{"formula": "W3TaS2Se6", "sg": "P-6m2", "case": "Sb atom occupying a Se lattice site (SbSe) (site 2 of 3), 16.7% Sb-doped", "xc": "r2SCAN+D3(BJ)", "lattice parameter along the a axis [angstrom]": 3.295, "lattice parameter c [angstrom]": 26.26, "average distance from the dopant site to its 3 nearest neighbors [angstrom]": 2.859, "relative variation of the volume per atom [%]": 1.642}
{"formula": "Al12W", "sg": "Im-3", "case": "Ti atom occupying an Al lattice site (TiAl), 8.33% Ti-doped", "xc": "DFT (r2SCAN)", "lattice parameter along the a axis [angstrom]": 7.559, "average distance from the dopant site to its 11 nearest neighbors [angstrom]": 2.816, "relative variation of the volume per atom [%]": 0.773}
{"formula": "PtSnSe4", "sg": "C2/m", "case": "Bi atom occupying a Se lattice site (BiSe) (next to 2 Pt and 1 Sn), substituted fraction x = 1/24", "xc": "r2SCAN+D3(BJ)", "lattice parameter along the a axis [angstrom]": 11.69, "cell length b [angstrom]": 3.809, "lattice parameter c [angstrom]": 6.550, "average distance from the dopant site to its 3 nearest neighbors [angstrom]": 2.797, "relative variation of the volume per atom [%]": 0.625}
{"formula": "In2Te", "case": "(100) film, about 9 Å thick", "xc": "DFT (PBEsol)", "lattice parameter along the a axis [angstrom]": 6.277, "cell length b [angstrom]": 12.95, "average nearest-neighbor distance [angstrom]": 2.977, "height difference Δz between the highest and lowest atoms [angstrom]": 6.737}
{"formula": "LaMnIn5", "sg": "P4/mmm", "case": "Cd substituting for In (12-fold site), 1 in 20", "xc": "DFT (PBEsol)", "lattice parameter along the a axis [angstrom]": 4.682, "lattice parameter c [angstrom]": 7.597, "average distance from the dopant site to its 12 nearest neighbors [angstrom]": 3.290, "relative variation of the volume per atom [%]": -0.170}
{"formula": "PtCo2Ti", "sg": "P42/mmc", "case": "Zr atom occupying a Ti lattice site (ZrTi), substituted fraction x = 1/8", "xc": "DFT (PBEsol)", "lattice parameter along the a axis [angstrom]": 3.682, "lattice parameter c [angstrom]": 7.428, "average distance from the dopant site to its 12 nearest neighbors [angstrom]": 2.664, "relative variation of the volume per atom [%]": 1.464}
{"formula": "PdSrP", "sg": "I41md", "case": "Cl atom occupying a P lattice site (ClP), substituted fraction x = 1/10", "xc": "DFT (r2SCAN)", "lattice parameter along the a axis [angstrom]": 4.256, "lattice parameter c [angstrom]": 14.61, "average distance from the dopant site to its 3 nearest neighbors [angstrom]": 2.836, "relative variation of the volume per atom [%]": 1.744}
{"formula": "Ga2Ca3Ge2", "sg": "Immm", "xc": "DFT (r2SCAN)", "lattice parameter along the a axis [angstrom]": 4.077, "cell length b [angstrom]": 4.514, "lattice parameter c [angstrom]": 18.23}
{"formula": "CuAg2Co", "sg": "Cm", "case": "Au atom occupying a Cu lattice site (AuCu), substituted fraction x = 1/9", "xc": "DFT (r2SCAN)", "lattice parameter along the a axis [angstrom]": 4.756, "cell length b [angstrom]": 2.756, "lattice parameter c [angstrom]": 9.122, "average distance from the dopant site to its 12 nearest neighbors [angstrom]": 2.812, "relative variation of the volume per atom [%]": 1.723}
{"formula": "NbSi2C3", "sg": "Imm2", "xc": "DFT (r2SCAN)", "lattice parameter along the a axis [angstrom]": 3.126, "cell length b [angstrom]": 9.756, "lattice parameter c [angstrom]": 4.546, "density ρ [g cm⁻³]": 4.434, "average nearest-neighbor distance [angstrom]": 1.925, "minimum distance between any two atoms [angstrom]": 1.888}
{"formula": "Ni4IrCa2Sb3", "sg": "C222", "case": "Fe atom occupying a Ni lattice site (FeNi) (site 3 of 3), substituted fraction x = 1/12", "xc": "DFT (r2SCAN)", "lattice parameter along the a axis [angstrom]": 5.992, "cell length b [angstrom]": 5.966, "lattice parameter c [angstrom]": 10.40, "average distance from the dopant site to its 5 nearest neighbors [angstrom]": 2.509, "relative variation of the volume per atom [%]": 1.012}
{"formula": "TiSc2SrO6", "sg": "Pmn21", "case": "Na atom occupying a Sr lattice site (NaSr), substituted fraction x = 1/4", "xc": "hybrid DFT (HSE06)", "lattice parameter along the a axis [angstrom]": 7.904, "cell length b [angstrom]": 5.603, "lattice parameter c [angstrom]": 5.326, "average distance from the dopant site to its 8 nearest neighbors [angstrom]": 2.635, "relative variation of the volume per atom [%]": -0.599}
{"formula": "HgCuAgGeS4", "sg": "I-4", "xc": "DFT (r2SCAN)", "lattice parameter along the a axis [angstrom]": 5.635, "lattice parameter c [angstrom]": 10.79}
{"formula": "Co2CsSe2", "sg": "I4/mmm", "xc": "DFT (r2SCAN)", "lattice parameter along the a axis [angstrom]": 3.899, "lattice parameter c [angstrom]": 15.44, "expt.": "a = 3.842, c = 15.041 Å (100 K, neutron powder diffraction)"}
{"formula": "TlAgLi2Cl6", "sg": "R3", "case": "Ti atom occupying a Tl lattice site (TiTl), substituted fraction x = 1/4", "xc": "DFT (r2SCAN)", "lattice parameter along the a axis [angstrom]": 6.537, "lattice parameter c [angstrom]": 18.06, "average distance from the dopant site to its 6 nearest neighbors [angstrom]": 2.368, "relative variation of the volume per atom [%]": -0.206}
{"formula": "CuCo7", "sg": "Fm-3m", "case": "Zn atom occupying a Cu lattice site (ZnCu), substituted fraction x = 1/4", "xc": "DFT (PBEsol)", "lattice parameter along the a axis [angstrom]": 6.962, "average distance from the dopant site to its 12 nearest neighbors [angstrom]": 2.480, "relative variation of the volume per atom [%]": 0.307}
{"formula": "Pb6S2Se3Te", "sg": "P3m1", "xc": "DFT (r2SCAN)", "lattice parameter along the a axis [angstrom]": 4.362, "lattice parameter c [angstrom]": 21.36}
{"formula": "Pt3Sr4P", "sg": "Pmm2", "case": "Na atom occupying a Sr lattice site (NaSr) (next to 4 P and 3 Pt), substituted fraction x = 1/16", "xc": "DFT (r2SCAN)", "lattice parameter along the a axis [angstrom]": 4.406, "cell length b [angstrom]": 4.445, "lattice parameter c [angstrom]": 10.88, "average distance from the dopant site to its 7 nearest neighbors [angstrom]": 3.192, "relative variation of the volume per atom [%]": -0.673}
{"formula": "Mn3Na2Cl8", "sg": "R-3m", "case": "I atom occupying a Cl lattice site (ICl) (3-fold site), substituted fraction x = 1/16", "xc": "DFT (r2SCAN)", "lattice parameter along the a axis [angstrom]": 7.481, "lattice parameter c [angstrom]": 19.63, "average distance from the dopant site to its 3 nearest neighbors [angstrom]": 2.859, "relative variation of the volume per atom [%]": 2.217}
{"formula": "SnPdS4", "sg": "P2/m", "case": "Ag atom occupying a Pd lattice site (AgPd), 25% Ag-doped", "xc": "r2SCAN+D3(BJ)", "lattice parameter along the a axis [angstrom]": 5.353, "cell length b [angstrom]": 3.641, "lattice parameter c [angstrom]": 6.278, "average distance from the dopant site to its 6 nearest neighbors [angstrom]": 2.640, "relative variation of the volume per atom [%]": -0.658}
{"formula": "plutonium trihydride (PuH3)", "sg": "P-3m1", "case": "Zr atom occupying a Pu lattice site (ZrPu), substituted fraction x = 1/12", "xc": "DFT (PBEsol)", "lattice parameter along the a axis [angstrom]": 3.627, "lattice parameter c [angstrom]": 6.477, "average distance from the dopant site to its 11 nearest neighbors [angstrom]": 2.135, "relative variation of the volume per atom [%]": -2.342}
{"formula": "GaPd4La2As3", "sg": "C222", "case": "In atom occupying a Pd lattice site (InPd) (site 3 of 3), substituted fraction x = 1/12", "xc": "DFT (r2SCAN)", "lattice parameter along the a axis [angstrom]": 6.188, "cell length b [angstrom]": 6.193, "lattice parameter c [angstrom]": 10.42, "average distance from the dopant site to its 5 nearest neighbors [angstrom]": 2.726, "relative variation of the volume per atom [%]": 2.250}
{"formula": "AlZn2CuS4", "sg": "I-42m", "case": "Ti atom occupying an Al lattice site (TiAl), substituted fraction x = 1/5", "xc": "DFT (r2SCAN)", "lattice parameter along the a axis [angstrom]": 5.333, "lattice parameter c [angstrom]": 10.73, "average distance from the dopant site to its 4 nearest neighbors [angstrom]": 2.359, "relative variation of the volume per atom [%]": 0.664}
{"formula": "B8 magnesium telluride", "case": "Cl atom occupying a Te lattice site (ClTe), substituted fraction x = 1/36", "xc": "DFT (r2SCAN)", "lattice parameter along the a axis [angstrom]": 4.201, "lattice parameter c [angstrom]": 6.878, "average distance from the dopant site to its 6 nearest neighbors [angstrom]": 3.050, "relative variation of the volume per atom [%]": -0.162}
{"formula": "VGa3O7", "sg": "R3m", "xc": "DFT (r2SCAN)", "lattice parameter along the a axis [angstrom]": 8.090, "lattice parameter c [angstrom]": 6.962}
{"formula": "Al3Ag3Ti2", "sg": "Pmmm", "xc": "DFT (r2SCAN)", "lattice parameter along the a axis [angstrom]": 4.105, "cell length b [angstrom]": 4.188, "lattice parameter c [angstrom]": 7.610, "density ρ [g cm⁻³]": 6.350, "average nearest-neighbor distance [angstrom]": 2.779, "mean separation ⟨d⟩ between silver and its 12 closest neighbors [angstrom]": 2.862}
{"formula": "delafossite CoPdO2", "case": "Rh atom occupying a Co lattice site (RhCo), substituted fraction x = 1/7", "xc": "DFT (r2SCAN)", "lattice parameter along the a axis [angstrom]": 2.856, "lattice parameter c [angstrom]": 17.80, "average distance from the dopant site to its 6 nearest neighbors [angstrom]": 1.996, "relative variation of the volume per atom [%]": 2.419}
{"formula": "Ca3Sc3ZnS8", "sg": "R-3m", "case": "P substituting for S (6-fold site), 1 in 16", "xc": "DFT (r2SCAN)", "lattice parameter along the a axis [angstrom]": 7.552, "lattice parameter c [angstrom]": 19.24, "average distance from the dopant site to its 6 nearest neighbors [angstrom]": 2.680, "relative variation of the volume per atom [%]": 0.924}
{"formula": "Nb6CN2", "sg": "P312", "xc": "DFT (r2SCAN)", "lattice parameter along the a axis [angstrom]": 5.341, "lattice parameter c [angstrom]": 4.959}
{"formula": "Al3In3As4Sb2", "sg": "Cm", "case": "Sn atom occupying an In lattice site (SnIn) (next to 2 As and 2 Sb), substituted fraction x = 1/9", "xc": "DFT (r2SCAN)", "lattice parameter along the a axis [angstrom]": 15.86, "cell length b [angstrom]": 4.259, "lattice parameter c [angstrom]": 10.28, "average distance from the dopant site to its 4 nearest neighbors [angstrom]": 2.731, "relative variation of the volume per atom [%]": 0.726}
{"formula": "lead diselenide (PbSe2)", "sg": "Pa-3", "case": "Te atom occupying a Se lattice site (TeSe), substituted fraction x = 1/16", "xc": "DFT (r2SCAN)", "lattice parameter along the a axis [angstrom]": 7.259, "average distance from the dopant atom to the nearest neighboring atom [angstrom]": 2.550, "relative variation of the volume per atom [%]": 1.273}
{"formula": "RhNb", "sg": "P2/m", "case": "Pt atom occupying a Rh lattice site (PtRh) (site 2 of 2), substituted fraction x = 1/12", "xc": "DFT (r2SCAN)", "lattice parameter along the a axis [angstrom]": 4.876, "cell length b [angstrom]": 2.834, "lattice parameter c [angstrom]": 7.022, "average distance from the dopant site to its 12 nearest neighbors [angstrom]": 2.827, "relative variation of the volume per atom [%]": 0.232}